DFT results

| formula | space group | system | method | remark | V/N [Å^3/atom] | observed |
|---|---|---|---|---|---|---|
| PbHfO3 | Pnma | - | DFT-PBE | - | 14.1 | PbHfO3 (Pbam): volume 14.10 Å³/atom (100 K, diffraction) |
| Be12V | I4/mmm | (001)-plane biaxial strain: -0.5% | DFT-PBEsol | - | 8.2 | - |
| Cs2KHoCl6 | Fm-3m | - | PET-OMat-S (machine-learned potential) | - | 36.2 | - |
| ZrSiGe2 | R3m | - | DFT-PBE | - | 25.2 | - |
| GeSi3 | R3m | (0001)-plane biaxial strain: +1.5% | GFN1-xTB (tight binding) | - | 23.0 | - |
| o-HfO2 | Pca2_1 | - | MACE-MPA-0 (machine-learned potential) | - | 11.2 | HfO2 (P21/c): volume 11.53 Å³/atom (diffraction) |
| Mg3GaN | Pm-3m | - | DFT (LDA) | - | 14.9 | - |
| Ru2Co2PtSi10 | R3m | - | MACE-MPA-0 (machine-learned potential) | - | 14.5 | - |
| Sc3AlB | Pm-3m | at 6 GPa | DFT-PBEsol | - | 18.3 | - |
| Fe5Rh4Ir | P4/m | - | MACE-MPA-0 (machine-learned potential) | - | 13.7 | - |
| ZrMo2N3 | Immm | - | WC | - | 10.6 | - |
| LiC | Immm | +2% biaxial strain in the (010) plane | PET-OMat-S (machine-learned potential) | - | 12.2 | unstrained LiC (Immm): volume 11.99 Å³/atom (diffraction) |
| ZrSe2 | P21/c | - | DFT (LDA) | - | 22.4 | - |
| Y3Si6N11 | P4bm | - | PET-MAD-S 1.6 (machine-learned potential) | - | 11.8 | - |
| Lu4Ag2LiCuS8 | Cm | - | PET-MAD-S 1.6 (machine-learned potential) | - | 21.2 | - |
| TaVS5 | I4mm | - | PET-MAD-S 1.6 (machine-learned potential) | - | 31.6 | - |
| Ru2IrAg | Pmm2 | (001)-plane biaxial strain: -1% | PET-OMAD-S (machine-learned potential) | - | 14.1 | - |
| Ta2MoOs | Fm-3m | (001)-plane biaxial strain: +1.5% | DFT-PBEsol | - | 16.3 | - |
| CsKBrI | P4mm | (100)-plane biaxial strain: -1% | DFT-PBEsol | - | 46.1 | - |
| Ba3ZrTi2O9 | Pmm2 | +2% uniaxial strain along [001] | MACE-MPA-0 (machine-learned potential) | - | 14.3 | - |
| Ta | Im-3m | - | AM05 | - | 17.6 | volume 18.06 Å³/atom (diffraction) |
| VMoN2 | P6_3/mmc | (0001)-plane biaxial strain: +1.6% | DFT-PBE | - | 9.6 | - |
| TiCuAl4 | Cmme | - | EAM (force field) | doubtful: it relaxed to a cell whose proportions differ from the given one's by over 8% | 17.7 | - |
| SnSiO4 | Cmmm | - | BLYP | - | 10.5 | - |
| stannite Cu2MnSnSe4 | I-42m | - | SevenNet-0 (machine-learned potential) | - | 24.2 | - |
| MnP-type PtGe | Pnma | (001)-plane biaxial strain: +1.5% | PET-OMat-S (machine-learned potential) | - | 17.0 | unstrained PtGe (Pnma): volume 16.08 Å³/atom (diffraction) |
| MgTm2Ni2 | P4/mbm | - | DFT-PBE | - | 19.4 | - |
| HfSiC2 | P3m1 | - | DFT-PBEsol | - | 12.9 | - |
| W3FeNi2B | Fd-3m | - | DFT-PBE | - | 12.5 | - |
| YSc2AlN4 | I4/mmm | - | PET-OMAD-S (machine-learned potential) | - | 11.4 | - |
| NaCuSe | P4/nmm | ε_[110] = -1.2%, uniaxial | RPBE | - | 20.6 | unstrained NaCuSe (P4/nmm): volume 19.11 Å³/atom (diffraction) |
| cubic BaSnO3 | Pm-3m | +2% biaxial strain in the (111) plane | rigid-ion Morse (force field) | - | 14.4 | unstrained BaSnO3 (Pm-3m): volume 13.87 Å³/atom (diffraction) |